2H-tungsten diselenide, -2.25% isotropic strain within the (0001) plane
functional: r2SCAN+rVV10
strain-induced change in total energy: 16.67 meV/atom
mean in-plane normal stress in the tension-positive convention: -5.856 GPa

rhombohedral Y2ScLaO6 (R3, no. 146)
functional: DFT (PBE)
static dielectric constant: 21.8

Zr5C2N3 (C2/m), +1.5% uniaxial strain along [100]
functional: DFT-LDA
mean density of states in a window of roughly ±0.2 eV centred on E_F: 0.285 states/eV per atom

Ir2Au2Ga3Si3 (Pm), on the lattice of Ir2Au2Ga3Al3
functional: r2SCAN meta-GGA
mean density of states in a window of roughly ±0.2 eV centred on E_F: 0.301 states/eV per atom

trigonal MoNbN2 (P-3m1, no. 164), pressure: 5 GPa
functional: DFT (PBEsol)
atomic volume: 10.0 A^3/atom

LaPd2Ge2 (I4/mmm), at 8 GPa
functional: PET-OMat-S (machine-learned potential)
atomic volume: 18.5 A^3/atom

monoclinic ZrBaSb6 (C2/m, no. 12), -1.2% isotropic strain within the (001) plane
functional: RPBE
mean density of states in a window of roughly ±0.2 eV centred on E_F: 0.297 states/eV per atom

Ge2BiSb3Te8 (Pm)
functional: DFT (PBEsol)
atomic volume: 29.5 A^3/atom

orthorhombic AlGaSb2 (Ima2, no. 46)
functional: PET-OMat-S (machine-learned potential)
atomic volume: 30.1 A^3/atom

Ni (Fm-3m), spins alternating (001) planes
functional: r2SCAN meta-GGA
remark: doubtful: it includes the strain energy of another functional's geometry
E − E(FM start): 104.2 meV per Ni atom

rhombohedral NbTiC2 (R-3m, no. 166), shear strain of +1.8% between the [1-100] and [11-20] directions
functional: PET-OMAD-S (machine-learned potential)
strain-induced change in total energy: 1.575 meV/atom
stress in shear: 2.713 GPa

orthorhombic WGeSi (Cmmm, no. 65), +1.2% isotropic strain within the (001) plane
functional: DFT (PBE)
atomic volume: 14.8 A^3/atom

Fe3Co8Pd (P2/m), +2% biaxial strain in the (010) plane
functional: EAM (force field)
atomic volume: 11.7 A^3/atom

wurtzite gallium(III) nitride (P6_3mc, no. 186), +3% isotropic strain within the (0001) plane
functional: DFT (PBEsol)
remark: without LO-TO splitting
highest Γ-point phonon frequency: 655 1/cm
experimental value: unstrained GaN (P63mc): highest zone-centre phonon 692 cm⁻¹ (300 K, inelastic x-ray scattering)

trigonal ZnMgSe2 (P3m1, no. 156), +1% strain applied along the [1-100] axis
functional: MACE-MPA-0 (machine-learned potential)
lowest zone-center optical phonon frequency (negative if imaginary): 51.56 1/cm

In2PI (R-3m), at 4.5 GPa
functional: DFT (PBE)
mean density of states in a window of roughly ±0.2 eV centred on E_F: 0.442 states/eV per atom
mean Fermi speed: 7.073 10⁵ m/s